DFT results

crystal & symmetry & case & functional & work function Φ [eV] & experiment \\
\hline
Ti2Ge3Si & C2221 & (130) surface & DFT (r2SCAN) & 4.21 & - \\
Hf2TaSi2 & P4/mbm & (210) surface & DFT (r2SCAN) & 4.08 & - \\
metallic rhodium (Rh) & - & (110) face & DFT (r2SCAN) & 4.49 & work function 4.8 eV ((110) face) \\
Ca$_3$AgO & Pm$\bar{3}$m, cubic & (110) face & DFT (r2SCAN) & 2.79 & - \\
Ba2CaCu2Si2 & R-3m & (0001) surface & r2SCAN+rVV10 & 2.86 & - \\
MnTi$_3$Te$_6$ & R$\bar{3}$, rhombohedral & (0001) face & DFT (r2SCAN) & 4.15 & - \\
Hf3GeN & Cmcm & (131) surface & DFT (r2SCAN) & 3.78 & - \\
NiCu4Ge & P21/m & (001) surface, no spin & DFT (r2SCAN) & 4.75 & - \\
Co$_2$SiP & C2/m, monoclinic & (510) face, non-spin-polarized & DFT (r2SCAN) & 5.01 & - \\
BaY$_4$Au$_4$ & Immm, orthorhombic & (010) face & DFT (r2SCAN) & 1.90 & - \\
ordered SbTe$_{0.5}$Se$_{2.5}$ & Cmcm, orthorhombic & (010) face & r2SCAN+rVV10 & 5.23 & - \\
Mg$_5$Pd$_6$Bi & P4/mmm, tetragonal & (001) face & DFT (r2SCAN) & 4.34 & - \\
trinickel boride (Ni$_3$B) & Pnma, orthorhombic & (201) face, non-spin-polarized & DFT (r2SCAN) & 5.05 & - \\
Au$_2$HfIn & Fm$\bar{3}$m, cubic & (331) face & DFT (r2SCAN) & 4.61 & - \\
TiInB & P$\bar{6}$m2, hexagonal & (0001) face & DFT (r2SCAN) & 4.07 & - \\
ScBr$_2$ & P$\bar{3}$m1, trigonal & (0001) face & r2SCAN+D4 & 3.31 & - \\